r²SCAN+rVV10 predicts that ClF2Rb in I4/mcm has an average volume per atom of 19.8 Å3/atom.

r²SCAN+rVV10 predicts that CLiSi in P-3m1 has an average volume per atom of 12.4 Å3/atom.

r²SCAN predicts that Cu2Lu4NiY in P4/mmm has an average volume per atom of 21.7 Å3/atom.

r²SCAN predicts that C2CaLi3 in P-1 has an average volume per atom of 16.1 Å3/atom.

r²SCAN gives BiSe3Tl3 in R3m an average volume per atom of 32.0 Å3/atom.

r²SCAN+rVV10 predicts that BaIn2Po4 in I-4 has an average volume per atom of 40.7 Å3/atom.

GGA-PBEsol gives Pd4Te3 in Pm-3m an average volume per atom of 22.3 Å3/atom.

r²SCAN predicts that Sr3O(O2)2 in I4/mmm has an average volume per atom of 15.1 Å3/atom.

r²SCAN+D4 gives ScGe2F7 in Immm an average volume per atom of 15.6 Å3/atom.

r²SCAN predicts that Ba2Pt2Si in Immm has an average volume per atom of 25.5 Å3/atom.

r²SCAN predicts that AlBa2Tl3 in P3m1 has an average volume per atom of 33.1 Å3/atom.

r²SCAN gives SeOCl2 in Pmn21 an average volume per atom of 26.6 Å3/atom.

r²SCAN gives CuAl2SbSe2 in Cmc21 an average volume per atom of 24.1 Å3/atom.

r²SCAN+rVV10 predicts that Ba2Br2CuS2 in I4/mmm has an average volume per atom of 27.0 Å3/atom.

In the lab, HZr (P42/mmc) shows a volume of 13.01 Å³/atom (diffraction). r²SCAN predicts that gamma-HZr has an average volume per atom of 13.1 Å3/atom.

r²SCAN gives ScNbN2 in P63/mmc an average volume per atom of 10.8 Å3/atom.

r²SCAN predicts that Al2GaSb4Zn in I-42m has an average volume per atom of 28.9 Å3/atom.

r²SCAN predicts that AlBe3Pd2Ru2 in P4/mmm has an average volume per atom of 11.6 Å3/atom.

r²SCAN+D4 predicts that Hg2SbF6 in C2/m has an average volume per atom of 17.7 Å3/atom.

r²SCAN+rVV10 predicts that H2NaPS4 in Fdd2 has an average volume per atom of 19.4 Å3/atom.

HSE predicts that Lu2S4Zn in Fd-3m has an average volume per atom of 22.8 Å3/atom.

r²SCAN gives CrP2 in Cmc2_1 an average volume per atom of 12.8 Å3/atom.

r²SCAN gives LiRh in Pm-3m an average volume per atom of 12.0 Å3/atom.

r²SCAN predicts that HfRe2Si in Fm-3m has an average volume per atom of 15.2 Å3/atom.

r²SCAN predicts that Cs4I6Mg in R-3c has an average volume per atom of 50.3 Å3/atom.

rev-vdW-DF2 gives ordered LuOI0.5Cl0.5 in P4/nmm an average volume per atom of 19.4 Å3/atom.

r²SCAN gives Cu3KTe3 in Pm-3n an average volume per atom of 27.2 Å3/atom.

GGA-PBEsol gives GaInPdTe3 in P3m1 an average volume per atom of 24.7 Å3/atom.

r²SCAN+rVV10 gives CaF5Ga in C2/c an average volume per atom of 13.8 Å3/atom.

r²SCAN predicts that B2Be2W in P-3m1 has an average volume per atom of 9.1 Å3/atom.

r²SCAN+rVV10 gives Cl2Hg2Se in I-4m2 an average volume per atom of 27.6 Å3/atom.

r²SCAN+rVV10 gives LiPt2S3 in P6_3mc an average volume per atom of 19.6 Å3/atom.